{"formula": "Sb2S3", "case": "I incorporated on the S sublattice (I_S) (6-fold site) in a sheet, with 3.7% iodine and -0.5% equibiaxial strain in the sheet plane", "xc": "PBE+D3", "work function [eV]": 4.51}
{"formula": "FeS", "case": "nanosheet", "xc": "DFT (PBE)", "cell parameter a [Å]": 3.601, "average nearest-neighbor distance [Å]": 2.180, "distance between the outermost atomic planes [Å]": 2.456, "average distance from Fe to its 4 nearest neighbors [Å]": 2.180}
{"formula": "trigonal MoTaN2", "sg": "P-3m1", "case": "(10-10) surface plane, 9.9-Å-thick slab", "xc": "DFT (PBEsol)", "average nearest-neighbor distance [Å]": 2.128, "z_max − z_min of the slab's atomic positions [Å]": 8.710, "separation of the closest pair of atoms [Å]": 2.086}
{"formula": "rhombohedral Co7Mo3Ti3", "sg": "R3m", "xc": "MACE-MPA-0 (machine-learned potential)", "bulk modulus K [GPa]": 178}
{"formula": "hexagonal TaB2", "case": "W incorporated on the Ta sublattice (W_Ta), 1-in-8 replacement", "xc": "WC", "remark": "doubtful: it includes the strain energy of another functional's geometry", "substitution energy E_sub [eV]": 1.70}
{"formula": "wurtzite SiGe", "sg": "P63mc", "xc": "PET-OMat-S (machine-learned potential)", "V/N [Å^3/atom]": 22.0}
{"formula": "monoclinic Cu5MgS6", "sg": "Cm", "case": "Al incorporated on the Cu sublattice (Al_Cu) (site 1 of 5), Al doping level: 6.67%", "xc": "DFT (PBE)", "D(E) averaged from about 0.4 eV below to about 0.4 eV above E_F [states/eV per atom]": 0.718}
{"formula": "trigonal Al2GaN3", "sg": "P3m1", "case": "(11-20) surface plane, 9.4-Å-thick slab", "experiment": "Al2GaN3 (alloy, P63mc): band gap = 4.87 eV (film, optical transmittance and reflectance)", "xc": "HSE06@PBE", "calculated E_g [eV]": 3.51}
{"formula": "monoclinic MoWTe4", "sg": "Cm", "case": "nanosheet, number of layers: 1", "xc": "DFT-LDA", "remark": "doubtful: it includes the strain energy of another functional's geometry", "enthalpy of formation [eV per atom]": -0.15}
{"formula": "ZrSnSe4", "sg": "Imma", "case": "(110) surface, 8.2 Å film", "xc": "RPBE", "calculated lowest direct band-gap energy E_dir [eV]": 0.372}
{"formula": "cubic Fe", "sg": "Fm-3m", "case": "(111) surface plane, 17.7-Å-thick slab", "xc": "DFT (PBEsol)", "remark": "doubtful", "D(E) averaged from about 0.2 eV below to about 0.2 eV above E_F [states/eV per atom]": 1.805}
{"formula": "monoclinic SnGe3O8", "sg": "C2", "xc": "r2SCAN meta-GGA", "enthalpy of formation [eV per atom]": -1.67}
{"formula": "trigonal AlIn2As2Sb", "sg": "P3m1", "case": "neutral antisite As on the Sb sublattice (As_Sb), 24-atom simulation cell", "xc": "DFT (PBEsol)", "calculated E_gap (HOMO-LUMO) [eV]": 0.000}
{"formula": "CuAu-ordered Ga2PAs", "sg": "P-4m2", "case": "neutral vacancy on the As sublattice (V_As), 32-atom simulation cell", "xc": "DFT (PBE)", "calculated E_gap (HOMO-LUMO) [eV]": 0.000}
{"formula": "monoclinic Cd2SeTe", "sg": "P2", "case": "neutral antisite Te on the Se sublattice (Te_Se) (site 2 of 2), 24-atom simulation cell", "xc": "HSE06@PBE", "calculated largest spacing between adjacent energy levels near the Fermi level [eV]": 1.282, "calculated E_gap (HOMO-LUMO) [eV]": 1.282}
{"formula": "TiSi", "sg": "Cmmm", "case": "(100) surface, 3.6 Å film", "xc": "SevenNet-l3i5 (machine-learned potential)", "surface energy σ [J/m^2]": 1.49}
{"formula": "monoclinic Pd4GeSi3", "sg": "Pm", "xc": "r2SCAN meta-GGA", "remark": "doubtful: it includes the strain energy of another functional's geometry", "enthalpy of formation [eV per atom]": -0.48}
{"formula": "InAlO3", "sg": "R3c", "case": "neutral Al-on-In antisite, 40-atom cell", "xc": "DFT (PBE)", "avg. 1NN radial relaxation around the defect (+ outward, − inward) [Å]": -0.165, "maximum host-atom displacement [Å]": 0.232}
{"formula": "trigonal ZnMgTe2", "sg": "P3m1", "case": "(11-20) surface plane, 11.0-Å-thick slab", "xc": "DFT (PBEsol)", "CBM depth below vacuum [eV]": 3.46}
{"formula": "hexagonal Sn3Zn6La2", "sg": "P-62m", "xc": "DFT (PBEsol)", "enthalpy of formation [eV per atom]": -0.38}
{"formula": "tetragonal Co7Fe", "sg": "P4/mmm", "case": "Au incorporated on the Co sublattice (Au_Co) (site 2 of 4), Au doping level: 14.3%", "xc": "DFT-LDA", "D(E) averaged from about 0.4 eV below to about 0.4 eV above E_F [states/eV per atom]": 1.308, "electron spin polarization in an energy window around E_F [%]": -42.73, "total magnetic moment per cell [Bohr magnetons]": 11.59, "maximum site-projected spin moment [Bohr magnetons]": 2.223}
{"formula": "rh-In2O3", "case": "(0001) surface plane, 4.9-Å-thick slab", "experiment": "In2O3 (Ia-3): ionisation energy = 8.15 eV", "xc": "HSE06@PBE", "ionisation energy [eV]": 6.80}
{"formula": "O3-CrKS2", "case": "(11-20) surface plane, 7.2-Å-thick slab", "xc": "DFT-LDA", "remark": "doubtful: the gap is so narrow that the bands may be crossed or inverted", "calculated E_g [eV]": 0.06}
{"formula": "orthorhombic Ti2WNbO8", "sg": "Cmmm", "xc": "DFT (PBE)", "D(E) averaged from about 0.4 eV below to about 0.4 eV above E_F [states/eV per atom]": 0.497}